DFT results

rhombohedral ordered GaP0.5As0.5 (No. 166) was studied in MACE-MPA-0 (machine-learned potential), where its bulk modulus equals 83 GPa.

Within vdW-DF-cx, L12 Pd3Ti (No. 221) (remark: doubtful) is found to have a density of states within about 0.2 eV of the Fermi energy of 0.350 states/eV per atom.

trigonal TaNb2C3 (No. 164) was studied in PBEsol, where its bulk modulus equals 328 GPa.

ScGaN2 (R-3m) (-1% biaxial strain in the (0001) plane) was studied in PBEsol, where its computed min. direct gap equals 2.825 eV.

monoclinic ordered Sc0.25Ga0.75N (No. 8) was studied in HSE06, where its computed band gap Eg equals 3.45 eV.

tetragonal Ti2CN (No. 123) was studied in PET-OMAD-S (machine-learned potential), where its VRH shear modulus G equals 176.7 GPa, its VRH Young's modulus equals 431.8 GPa, its highest phonon frequency at q = 0 for the cell used in the calculation equals 635.8 1/cm, its alloy formation enthalpy from the Fm-3m parent compounds TiC and TiN equals -48.02 meV per atom, its Poisson's ratio (Voigt–Reuss–Hill average) equals 0.222 and its longitudinal acoustic velocity (polycrystalline average) equals 9.665 km s⁻¹. As measured, Ti2CN (alloy, Fm-3m) has a Young's modulus of 430 GPa (sound velocity) and a Poisson's ratio of 0.17 (sound velocity).

Within PBEsol, MgZnO2 (P4/mmm) (+2.4% biaxial strain in the (001) plane) is found to have a longitudinal acoustic velocity (polycrystalline average) of 7.210 km s⁻¹, a transverse sound velocity vt of the polycrystalline aggregate of 4.108 km s⁻¹ and a Debye temperature (elastic) of 634.9 K.

wurtzite GeC (No. 186) (-1% biaxial strain in the (0001) plane) was studied in PET-OMAD-S+D3(BJ) (machine-learned potential), where its atomic volume equals 11.5 Å^3/atom.